orthorhombic SrPbZr2S6 in Pmm2, no. 25 was studied in HSE06@PBE, where its computed electronic band gap equals 1.76 eV. Within PET-OMat-S (machine-learned potential), rhombohedral CuCrAsBr in R3m, no. 160 is found to have an atomic volume of 20.7 Å³ per atom. trigonal Hf2TaS3Se3 in P3m1, no. 156 (ε_biax = -3.6% in the (0001) plane) was studied in PBE+D3(BJ), where its lattice strain perpendicular to the (0001) planes equals 1.399 %. Within PBE+D3(BJ), trigonal VSSe in P3m1, no. 156 is found to have an atomic volume of 17.8 Å³ per atom. Within HSE03, tetragonal CaMnAsBi in I4/mmm, no. 139 (biaxially strained by +4.5% in the (001) plane, cell otherwise fixed) (remark: doubtful: the step to a band edge, which was taken from another method's bands, may not hold here) is found to have a computed minimum direct band gap of 0.464 eV. Ti3TaNb4Ru8 in P4mm (+1% biaxial strain in the (100) plane) was studied in GGA-PBE (remark: doubtful), where its ΔE vs. the undeformed cell equals 3.336 meV per atom. rhombohedral HfTiC in R3m, no. 160 was studied in MACE-MPA-0 (machine-learned potential), where its bulk modulus B_0 equals 143 GPa. Within rev-vdW-DF2, tetragonal CdCuO2 in P4/mmm, no. 123 is found to have an atomic volume of 11.7 Å³ per atom. Within GGA-PBEsol, tetragonal Pb2RuNbO6 in P4/mbm, no. 127 is found to have a computed electronic band gap of 0.00 eV. rhombohedral ordered In0.5GaAl0.5O3 in R3, no. 146 (ε_biax = -1.5% in the (0001) plane) was studied in GGA-PBE, where its lattice strain perpendicular to the (0001) planes equals 1.090 %. orthorhombic ordered ZrSi0.5Ge0.5O4 in Pmmm, no. 47 (biaxially strained by -1.5% in the (010) plane, cell otherwise fixed) was studied in GGA-PBEsol, where its computed minimum direct band gap equals 1.551 eV. orthorhombic ordered Cd0.25Zn0.75O in Amm2, no. 38 was studied in MACE-MPA-0 (machine-learned potential), where its ΔE_f equals -1.43 eV per atom. rock salt TiC in Fm-3m, no. 225 was studied in r²SCAN, where its atomic volume equals 10.1 Å³ per atom. Measurements on TiC (Fm-3m) find a volume of 10.13 Å³/atom (diffraction). monoclinic PtNi2PdGe2Si2 in Pm, no. 6 was studied in rSCAN, where its DOS near E_F (about ±0.2 eV) equals 0.245 states/eV per atom. Within PBE+D3(BJ), tetragonal CdBrI in P-4m2, no. 115 is found to have a modulus of rigidity (Hill average) of 5.39 GPa, an E_VRH of 14.31 GPa, an elastic modulus C11 of 32.06 GPa, an elastic modulus C12 of 4.48 GPa and an elastic modulus C13 of 10.76 GPa. Within DFT-LDA, trigonal Se in P3221 (at 4 GPa) is found to have an atomic volume of 21.4 Å³ per atom. Experimentally, Se (P3221) at ambient pressure has a volume of 27.10 Å³/atom (diffraction). Within GGA-PBE, GeSi3O8 in Cmmm (-3% biaxial strain in the (010) plane) is found to have a ΔE vs. the undeformed cell of 38.87 meV per atom and an avg. in-plane stress (+ = tension) of -26.20 GPa. Within rVV10, orthorhombic ordered W0.25Mo0.75SeTe in Imm2, no. 44 (ε_biax = +0.75% in the (010) plane) is found to have an atomic volume of 24.3 Å³ per atom. trigonal Ga3Al3P2As4 in P3m1, no. 156 was studied in GLLB-SC, where its computed minimum direct band gap equals 1.809 eV. Within GGA-PBE, rhombohedral La2Ni5B2 in R-3m, no. 166 is found to have a magnetization M of 0.00 μB/atom. rhombohedral LaAlO3 in R-3c, no. 167 was studied in r²SCAN (remark: doubtful: it includes the strain energy of another functional's geometry), where its ΔE_f equals -3.68 eV per atom. Experiment gives it a formation enthalpy of -3588 kJ/mol for La2Al2O6 (298 K). trigonal Sn2GeSe3 in P-3m1, no. 164 (ε_biax = -2.25% in the (0001) plane) was studied in GGA-PBE, where its atomic volume equals 25.4 Å³ per atom. trigonal In2AlN3 in P3m1, no. 156 was studied in B3LYP, where its computed electronic band gap equals 1.87 eV. rhombohedral ordered Ge0.25Si0.75 in R3m, no. 160 (under 1.5 GPa) was studied in optB86b-vdW, where its atomic volume equals 20.6 Å³ per atom. trigonal TiSiC2 in P3m1, no. 156 was studied in RPBE, where its computed electronic band gap equals 1.06 eV. Within GGA-PBE, cubic ZnMn2Te4 in Fd-3m, no. 227 (ε_biax = +0.75% in the (111) plane) is found to have a magnetization M of 1.12 μB/atom. cubic Li3Bi in Fm-3m, no. 225 (ε_biax = -1.2% in the (001) plane) was studied in GGA-PBEsol, where its lowest zone-centre optic mode frequency (negative when imaginary) equals 162.2 cm^-1. Within GGA-PBEsol, rhombohedral MgGeTi2O6 in R3, no. 146 (ε_biax = +3% in the (11-20) plane) (remark: doubtful) is found to have a m_h* (harmonic average over directions) of 4.956 m_e. Within GGA-PBEsol, orthorhombic Hg3Sb in Pmmm, no. 47 (remark: without LO-TO splitting) is found to have a highest optical phonon frequency at Γ of 103 cm^-1. CoF2 in P42/mnm was studied in GGA-PBE, where its atomic volume equals 12.0 Å³ per atom. Measurements on it find a volume of 11.69 Å³/atom (diffraction). Within PBE+D3(BJ), 2H-SiC in P63mc, no. 186 (ε_biax = +3% in the (0001) plane) is found to have a mean clamped-ion dielectric constant of 7.231. In experiments on unstrained SiC (P63mc), the electronic permittivity is 6.51 (in the basal plane, long-wavelength limit of Cauchy fit to measured indices). HfTaCSn in P3m1 was studied in SevenNet-l3i5 (machine-learned potential) (remark: without LO-TO splitting), where its highest optical phonon frequency at Γ equals 698 cm^-1.